With vdW-DF-C09, we obtain for a (10-10)-oriented surface of trigonal Ni2Co3Ir (P-3m1, trigonal) (d_slab = 8.8 Å) a density of states N(E) averaged over approximately EF ± 0.2 eV of 1.329 states/eV per atom, a spin polarization near EF of -51.06 % and a largest single-site spin moment (m_max) of 1.868 μB.

With LDA, we obtain for monoclinic Al7Cu (P2/m, monoclinic) a density of states N(E) averaged over approximately EF ± 0.4 eV of 0.384 states/eV per atom.

With PBEsol, we obtain for a (100)-oriented surface of D023 zirconium trialuminide (d_slab = 6.0 Å) an average nearest-neighbor distance ⟨dNN⟩ of 2.817 angstrom, a slab thickness between the outermost nuclei of 4.183 angstrom and a closest atom–atom distance of 2.783 angstrom.

Calculations on a two-dimensional crystal of 1T-tin(IV) sulfide (5 ML) with PBE+D3(BJ) yield an EA of 5.2 eV. Experimentally, SnS2 (P-3m1) has an electron affinity of 4.2 eV.

Calculations on rhombohedral Ti2ZrHfN4 (R-3m, rhombohedral) with PET-MAD-S 1.6 (machine-learned potential) yield a lowest zone-centre optic mode frequency (negative when imaginary) of 104.0 cm-1.

Calculations on the (110) surface of Pb4TeSSe2 (P4mm) (6.1 Å film) with PBE yield an EA of 3.3 eV.

With revPBE, we obtain for a (110)-oriented surface of body-centered cubic molybdenum (d_slab = 4.4 Å) a work function of 4.2 eV. In experiments on it, the work function is 4.95 eV ((110) face).

With PET-MAD-S 1.6 (machine-learned potential), we obtain for a (110)-oriented surface of NaCl-type sodium hydride (d_slab = 8.5 Å) a γ_surf of 0.6 J/m^2.

With r²SCAN+rVV10, we obtain for monoclinic Cd4CaSrSb4 (C2/m, monoclinic) a volume of 29 Å3/atom.

With r²SCAN, we obtain for orthorhombic GeSi3 (Cmcm, orthorhombic) a calculated widest gap in the density of states around EF of 0.671 eV and a calculated E_LUMO − E_HOMO of 0.671 eV.

Calculations on a (010)-oriented surface of orthorhombic MoTa (Cmmm, orthorhombic) (d_slab = 7.0 Å) with PBE yield a γ_surf of 2.6 J/m^2.

With RPBE, we obtain for a (010)-oriented surface of orthorhombic NbTiGe2 (Cmmm, orthorhombic) (d_slab = 7.0 Å) a work function of 3.5 eV.

With PBEsol, we obtain for a (100)-oriented surface of rutile vanadium dioxide (P4_2/mnm, tetragonal) (d_slab = 11.3 Å) an average nearest-neighbor distance ⟨dNN⟩ of 1.843 angstrom, a slab thickness between the outermost nuclei of 11.04 angstrom and a closest atom–atom distance of 1.744 angstrom.

Calculations on monoclinic Pb2Au4AsP2Sb (Cm, monoclinic) with RPBE yield a density of states N(E) averaged over approximately EF ± 0.4 eV of 0.350 states/eV per atom.

With MACE-MPA-0 (machine-learned potential), we obtain for Ga_Ge in monoclinic SnGe2SiO8 (C2, monoclinic) (1 in every 4 substituted) an energy of substitution of 1.2 eV.

Calculations on a (100)-oriented surface of monoclinic Cu3KS2 (C2/m, monoclinic) (d_slab = 13.2 Å) with PBEsol yield an EA of 3.2 eV.